First-principles data

- silicon carbide (space group No. 44): PET-MAD-S 1.6 (machine-learned potential) ΔHf 0.2 eV per atom; vs lab value: SiC (β, cubic, F-43m): formation enthalpy = -65.3 kJ/mol (298 K)
- VNbC (space group P3m1): PET-OMAD-S (machine-learned potential) ΔHf -0.5 eV per atom
- cadmium selenide (space group No. 194): revTPSS ΔHf -0.5 eV per atom; vs lab value: CdSe (α, P63mc): formation enthalpy = -141.9 kJ/mol (298.15 K, from vapour pressure at 813-1013 K, Knudsen effusion)
- HfTaCu2 (space group No. 187): PET-OMAD-S (machine-learned potential) ΔHf 0.2 eV per atom
- RbScS2 (space group No. 166): LDA ΔHf -1.9 eV per atom
- ScInN2 (space group No. 123): WC (remark: doubtful: it includes the strain energy of another functional's geometry) ΔHf -0.9 eV per atom
- TiAgAl2 (space group No. 123): PBEsol ΔHf -0.3 eV per atom
- YScAl2N4 (space group R-3m): PBEsol ΔHf -1.5 eV per atom
- CsCl-type ruthenium monosilicide (space group No. 221): r2SCAN ΔHf -0.6 eV per atom; vs lab value: RuSi (phase not stated): formation enthalpy = -84.5 kJ/mol (298 K)
- RbNa3Br4 (space group Pm-3m): PET-OMAD-S (machine-learned potential) ΔHf -1.6 eV per atom
- TaPt2Al (space group No. 123): MACE-MPA-0 (machine-learned potential) ΔHf -0.8 eV per atom
- InGaAlP3 (space group P3m1): r²SCAN+D3(BJ) ΔHf -0.5 eV per atom
- TiRuAl (space group No. 107): MACE-MPA-0 (machine-learned potential) ΔHf -0.6 eV per atom
- RhPtAl2 (space group P4/mmm): PBE ΔHf -1.0 eV per atom
- Y2HfB6 (space group No. 166): PET-OMAD-S (machine-learned potential) ΔHf -0.8 eV per atom
- ZrVC (space group No. 160): LDA ΔHf -0.5 eV per atom
- HfZr2B6 (space group No. 166): PET-OMAD-S (machine-learned potential) ΔHf -1.1 eV per atom
- SiRuGe (space group No. 129): PET-MAD-S 1.6 (machine-learned potential) ΔHf -0.3 eV per atom
- L11 PtAg: SevenNet-l3i5 (machine-learned potential) ΔHf 0.0 eV per atom
- TaNbC2 (space group No. 187): PBEsol ΔHf -0.4 eV per atom
- TaMoCN (space group No. 156): MACE-MPA-0 (machine-learned potential) ΔHf -0.4 eV per atom
- ZrV3 (space group No. 225): WC (remark: doubtful: it includes the strain energy of another functional's geometry) ΔHf 0.2 eV per atom
- MoSiC2 (space group No. 160): r²SCAN+SOC ΔHf 0.2 eV per atom
- zircon-type lutetium orthophosphate (space group No. 141): PBEsol ΔHf -3.1 eV per atom; vs lab value: formation enthalpy = -3.378 eV/atom (powder, 298.15 K, oxide-melt solution calorimetry)
- TiHfC2 (space group No. 123): PET-OMAD-S (machine-learned potential) ΔHf -0.9 eV per atom
- ZrTa3C4 (space group No. 47): r2SCAN ΔHf -0.8 eV per atom
- Sc3PtAu2 (space group No. 164): AM05 ΔHf -1.0 eV per atom
- Nb3Ru2Al (space group No. 123): PET-OMat-S (machine-learned potential) ΔHf -0.2 eV per atom
- ScAlN2 (space group P3m1): PET-OMat-S (machine-learned potential) ΔHf -1.5 eV per atom
- WAlN2 (space group P3m1): PBE (remark: doubtful: it includes the strain energy of another functional's geometry) ΔHf -0.7 eV per atom
- SnSiO4 (space group No. 65): LDA (remark: doubtful: it includes the strain energy of another functional's geometry) ΔHf -2.4 eV per atom
- Ag2InGa (space group No. 123): PBEsol ΔHf 0.0 eV per atom